Within PBE, RuCoCu2 in Fm-3m is found to have a theoretical electronic band gap of 0.00 eV. Within PBE, GeTi2VO8 in Cmm2 (remark: doubtful: the gap is so narrow that the bands may be crossed or inverted) is found to have a theoretical electronic band gap of 0.02 eV. Within revPBE, ordered GeS0.5Se0.5 in Pmm2, #25 is found to have a theoretical electronic band gap of 0.17 eV. Measurements on GeS0.5Se0.5 (alloy, Pnma) find a band gap of 1.38 eV (polarised absorption and photoreflectance). Within LDA, diopside (CaMgO6Si2) in C2/c, #15 (+2% biaxial strain in (001), no Poisson relaxation) is found to have a theoretical electronic band gap of 4.98 eV. ordered Cd0.25Zn0.75O in Cm, #8 (uniaxial strain ∥ [100]: +2%, transverse dimensions constant) was studied in HSE06@PBE, where its theoretical electronic band gap equals 1.82 eV. As measured, Cd0.25Zn0.75O (alloy, P63mc) has a band gap of 2.46 eV (film, near-band-edge luminescence). Within WC, Ag3AuIn in R3m, #160 ((0001) biaxial strain, ε = -1.5%) is found to have a theoretical electronic band gap of 0.00 eV. Ba2O6SnZr in Fm-3m, #225 (pressure: 8 GPa) was studied in HSE06@PBE, where its theoretical electronic band gap equals 6.57 eV. Experiment gives BaZr0.5Sn0.5O3 (alloy, Pm-3m) at ambient pressure a band gap of 4.2 eV (UV-vis diffuse reflectance at room temperature). Within HSE06+D3(BJ)-ATM, Y2InN3 in P-3m1 (at 15 GPa) is found to have a theoretical electronic band gap of 2.28 eV. BaO6PbSn2 in Amm2, #38 was studied in GW (G0W0 from PBE), where its theoretical electronic band gap equals 2.37 eV. Within GW (G0W0 from PBE), wurtzite Si0.5Ge0.5 is found to have a theoretical electronic band gap of 0.90 eV. When Si0.5Ge0.5 (alloy, amorphous) is measured, the optical gap is 1.43 eV (film, hydrogenated a-Si,Ge:H, about 50 at.% Ge, magnetron sputtered, Tauc plot). Al2C3Cs3Nb in P-62m, #189 was studied in optB88-vdW (remark: doubtful: so small a gap may close between the k-points), where its theoretical electronic band gap equals 0.09 eV. An atomically thin sheet of GeSb2Te4 was studied in optB88-vdW, where its theoretical electronic band gap equals 0.34 eV. Within GLLB-SC, Na3As-type Na3Sb (pressure: 6 GPa) is found to have a theoretical electronic band gap of 2.60 eV. When Na3Sb (hexagonal, P63/mmc) is measured, the band gap is 1.1 eV (n-type photocathode). ordered Si0.125Ge0.875 in Amm2, #38 ([100]–[010] shear strain: +2.4%) was studied in r2SCAN, where its theoretical electronic band gap equals 0.26 eV. NbO8SiZr2 in P-4m2, #115 (at the lattice parameters of NbZr2TiO8) was studied in PBE, where its theoretical electronic band gap equals 0.00 eV. Pb3ZrTi2O9 in Cm was studied in r2SCAN, where its theoretical electronic band gap equals 2.48 eV. CuSnO3 in R-3 (on the lattice of MnSnO3) was studied in PBE, where its theoretical electronic band gap equals 0.00 eV. Within PBE0@PBE, SiBr4 in P21/c (at 1 GPa) is found to have a theoretical electronic band gap of 6.13 eV. A sheet of Al2SeS was studied in LDA, where its theoretical electronic band gap equals 1.99 eV. TaW2N3 in R32 (on the lattice of TaNb2N3) was studied in PBE, where its theoretical electronic band gap equals 0.00 eV. Within HSEsol, an atomically thin sheet of CuI (in-plane uniaxial ε = +3%, ⊥ shortest lattice translation) is found to have a theoretical electronic band gap of 3.37 eV. Within PBE, Nb2O8VW in Pm, #6 is found to have a theoretical electronic band gap of 0.00 eV. Within HSE06, SrZrO3 in Pm-3m (at 20 GPa) is found to have a theoretical electronic band gap of 5.11 eV. Within PBE, MnO6TiZn2 in P4/mmm, #123 is found to have a theoretical electronic band gap of 0.00 eV. Sn2CO6 in C222 was studied in PBEsol, where its theoretical electronic band gap equals 1.58 eV. Sr2Br3I in P-6m2 (+0.75% biaxial strain in the (10-10) plane) was studied in HSE06@PBE, where its theoretical electronic band gap equals 4.11 eV. Within PBE, Co8Nb3Ti in P-4m2, #115 is found to have a theoretical electronic band gap of 0.00 eV. Within HSE03, AuPS4 in I-4, #82 (remark: doubtful: the step to a band edge, which was taken from another method's bands, may not hold here) is found to have a theoretical electronic band gap of 0.38 eV. Within PBE, hexagonal AlO3Y is found to have a theoretical electronic band gap of 3.49 eV. Within HSE06@PBE, AlGa2In3N6 in P3m1, #156 is found to have a theoretical electronic band gap of 1.25 eV. orthorhombic BaO3Ti was studied in GW (G0W0 from PBEsol), where its theoretical electronic band gap equals 3.81 eV. Experiment gives BaO3Ti (perovskite, P4mm) a band gap of 3.3 eV (approximate). hexagonal Cl3La in P6_3/m, #176 was studied in PBE0, where its theoretical electronic band gap equals 6.45 eV. In the lab, it shows a band gap of 7.0 eV.